Computed values

Compound, Space group, Case, Method, Remark, Calculated lowest direct band-gap energy E_dir [eV], observed
Mo₃S₄SeTe, "Cm, monoclinic", "free-standing 2D crystal, 3 layers", HSEsol, -, 1.078, -
HfTiO4, I-4m2, "(100) surface, 3.9 Å film", HSEsol, -, 5.758, -
GaAl4Sb5, Imm2, -, PBE+D3(BJ), -, 1.177, "Al0.8Ga0.2Sb (alloy, F-43m): band gap 1.49 eV (300 K, cast ingot, p-type 8.6e17 to 2.8e18 cm-3, optical)"
ordered Sr₀.₅Ca₀.₅H₂ (100), "Pmn2₁, orthorhombic", 3.7 Å film, optB88-vdW, -, 3.552, -
ordered K₀.₈Na₀.₂Cl, "Immm, orthorhombic", -, LDA, -, 4.814, -
3C-GaP (110), -, 13.5 Å film, PBE0@PBE, -, 3.084, "bulk GaP (zincblende, F-43m): smallest direct gap 2.78 eV (300 K, at zone centre)"
Pb₃S₂Se (100), "C2/m, monoclinic", 6.4 Å film, HSE06, -, 0.966, -
Na4ZrCO6, C2, "(100) surface, 14.0 Å film", PBE0@PBE, -, 5.314, -
ordered Ga₀.₇₅Al₀.₂₅N (112̄0), "P3m1, trigonal", 7.9 Å film, HSE06@PBE, -, 3.200, "Ga0.75Al0.25N (alloy, P63mc): band gap 3.95 eV (film, 106 nm, 300 K, spectroscopic ellipsometry)"
ordered Rb₀.₅K₀.₅Cl, "P4/mmm, tetragonal", -, PBEsol, -, 5.187, -
ordered SnS₁.₅Se₀.₅, "Pmc2₁, orthorhombic", "free-standing 2D crystal, 2 layers", LDA, -, 0.902, -
MoSSe, "P3̄m1, trigonal", -, HSE06@PBE, -, 2.216, -
PbSi₂C₃ (100), "Imm2, orthorhombic", 8.2 Å film, HSE06, "doubtful: the step to a band edge, which was taken from another method's bands, may not hold here", 0.680, -
ordered Mg₀.₅Zn₀.₅O, "Cm, monoclinic", -, HSE03, -, 3.515, "Mg0.5Zn0.5O (alloy, P63mc): band gap 4.5 eV (film)"
high-temperature LaBO₃ (010), -, 10.3 Å film, r2SCAN, -, 4.333, -
Bi₂SSeTe, "R3m, rhombohedral", "free-standing 2D crystal, 2 layers", HSE06@PBE, -, 0.850, -
Mg₂CdHg₂S₅, "I4̄m2, tetragonal", -, PBE, -, 0.999, -
zinc blende GaSb (110), "F4̄3m, cubic", 17.3 Å film, HSE06@PBE, -, 1.150, "bulk GaSb (zinc-blende, F-43m): band gap 0.68 eV (direct)"
GeSi₂N₄ (010), "P2₁/m, monoclinic", 7.4 Å film, HSE06, -, 2.298, -
ordered Sb₂S₂.₅Se₀.₅, "Cm, monoclinic", "free-standing 2D crystal, 1 layer", HSE06@PBE, -, 1.359, -
CdHgSeTe (112̄0), "P3m1, trigonal", 8.9 Å film, HSEsol, -, 1.713, -
ordered Li₂S₀.₅Se₀.₅, "R3̄m, rhombohedral", -, PBE+D4, -, 3.616, -
chalcopyrite-type ZnGeP₂ (110), -, 3.9 Å film, HSE06@PBE, -, 2.067, "bulk ZnGeP2 (chalcopyrite, I-42d): smallest direct gap 2.37 eV (298 K)"
PbSb2O6-type SrSb₂O₆ (112̄0), "P3̄1m, trigonal", 5.4 Å film, PBE, -, 2.278, -